Calculated properties

Calculations on Sc2YN3 (space group Immm) with GGA-PBE (remark: doubtful: the gap is so narrow that the bands may be crossed or inverted) yield a calculated minimum vertical band gap of 0.578 eV.
With HSE06@PBE, we obtain for Ge2CdZnO4 (space group Pm) a calculated minimum vertical band gap of 1.647 eV.
Calculations on indium oxide (space group C2/m) (+2% biaxial strain parallel to (100)) with HSE06@PBE yield a calculated minimum vertical band gap of 2.345 eV. Experimentally, unstrained In2O3 (cubic bixbyite, Ia-3) has a band gap of 2.7 eV (single crystal, photoemission).
Calculations on ordered In0.5Ga0.5S (space group P-3m1) (cell parameters taken from InGaSe2) with rVV10 yield a calculated minimum vertical band gap of 0.401 eV.
With HSE06@PBE, we obtain for Ga3PAs2 (space group Imm2) a calculated minimum vertical band gap of 1.723 eV.
Calculations on rutile germanium dioxide (space group P4_2/mnm) with HSE yield a calculated minimum vertical band gap of 3.075 eV. As measured, it has a band gap of 4.68 eV (rutile).
With HSE, we obtain for ScAl2N3 (space group P-3m1) a calculated minimum vertical band gap of 3.808 eV.
With GGA-PBEsol, we obtain for cubic double perovskite Ba2YBiO6 a calculated minimum vertical band gap of 2.267 eV.
Calculations on Si2N2O (space group Cmc21) (at 15 GPa) with GW (G0W0 from PBE) yield a calculated minimum vertical band gap of 8.151 eV.
With HSE, we obtain for a sheet of As2SeS2 (-1% biaxial strain in its plane) a calculated minimum vertical band gap of 3.148 eV.
Calculations on ordered Mg0.5Zn0.5O (space group P3m1) (uniaxial strain ∥ [0001]: +3%) with HSE06@PBE yield a calculated minimum vertical band gap of 3.497 eV. In experiments on Mg0.5Zn0.5O (alloy, P63mc), the band gap is 4.5 eV (film).
Calculations on BaZnF4 (space group R-3m) with HSE06@PBE yield a calculated minimum vertical band gap of 6.489 eV.
With HSE06@PBE, we obtain for Li4In3GaSe8 (space group R3m) a calculated minimum vertical band gap of 0.935 eV.
Calculations on AlB2N3 (space group Cmcm) (pressurized to 8 GPa) with rVV10 yield a calculated minimum vertical band gap of 2.912 eV.
With optB88-vdW, we obtain for WMoS2Te2 (space group P3m1) (+4.5% shear strain between [1-100] and [11-20]) (remark: doubtful: the gap is so narrow that the bands may be crossed or inverted) a calculated minimum vertical band gap of 1.157 eV.
With GGA-PBE, we obtain for RbAgAu6S4 (space group Cm) (-1% uniaxial strain along [010]) a calculated minimum vertical band gap of 1.018 eV.
With HSE06@PBE, we obtain for HfSn3S7Se (space group P3m1) (at 6 GPa) a calculated minimum vertical band gap of 1.757 eV.
With GGA-PBE, we obtain for zinc indium selenide (space group Fd-3m) a calculated minimum vertical band gap of 0.287 eV. When ZnIn2Se4 (alloy, I-42m) is measured, the smallest direct gap is 1.82 eV.
Calculations on titanium dioxide-B (uniaxial strain ∥ [010]: +1.5%, transverse dimensions constant) with GFN1-xTB (tight binding) yield a calculated minimum vertical band gap of 2.107 eV. In the lab, unstrained TiO2 (anatase, I41/amd) shows a smallest direct gap of 3.5 eV.
With GGA-PBEsol, we obtain for FeSi-type RuSi (space group P213) a calculated minimum vertical band gap of 0.323 eV. Experiment gives it a band gap of 0.31 eV (activated resistivity).
Calculations on Pb2HfZrO6 (space group P4/mmm) (cell parameters taken from Pb2HfTiO6) with r2SCAN+rVV10 yield a calculated minimum vertical band gap of 2.789 eV.
With HSE, we obtain for a nanosheet of tin dioxide (uniaxially strained in-plane by +1%, normal to a shortest lattice vector) a calculated minimum vertical band gap of 4.940 eV.
Calculations on BaPbTiSnO6 (space group F-43m) with HSEsol yield a calculated minimum vertical band gap of 4.253 eV.
With GGA-PBEsol, we obtain for YScAlN3 (space group P3m1) a calculated minimum vertical band gap of 1.393 eV.
Calculations on Sn2SiS4 (space group P21/c) (+1.5% uniaxial strain along [010]) with rev-vdW-DF2 yield a calculated minimum vertical band gap of 1.947 eV. Experiment gives unstrained Sn2SiS4 (monoclinic, P21/c) a band gap of 2.0 eV.
Calculations on zinc germanium nitride (space group R3m) (+1.6% equibiaxial strain in (0001), other strain components zero) with PBEsol0 yield a calculated minimum vertical band gap of 0.969 eV. As measured, ZnGeN2 (Pna21) has a band gap of 3.4 eV (vapor-liquid-solid grown, photoluminescence).
Calculations on Li7TaS6 (space group R3) with DFT-LDA yield a calculated minimum vertical band gap of 1.174 eV.
With GGA-PBEsol, we obtain for SnGe2Si3N8 (space group Pm) (+3.6% equibiaxial strain in (001), other strain components zero) a calculated minimum vertical band gap of 2.045 eV.
Calculations on GeSnO3 (space group Amm2) (pressurized to 7.5 GPa) with GW (G0W0 from LDA) yield a calculated minimum vertical band gap of 4.593 eV.
Calculations on MgCdHgSe3 (space group P3m1) (-1.6% biaxial strain parallel to (11-20)) with HSE06@PBE yield a calculated minimum vertical band gap of 1.019 eV.
With GGA-PBE, we obtain for wolframite-type scandium niobate (cell parameters taken from YNbO4) a calculated minimum vertical band gap of 3.115 eV. When unstrained ScNbO4 (monoclinic wolframite-type, P2/c) is measured, the band gap is 4.8 eV (powder, UV-vis diffuse reflectance).
Calculations on ordered HfS0.6Se1.4 (space group Cm) with PBE+D3(BJ) yield a calculated minimum vertical band gap of 0.559 eV.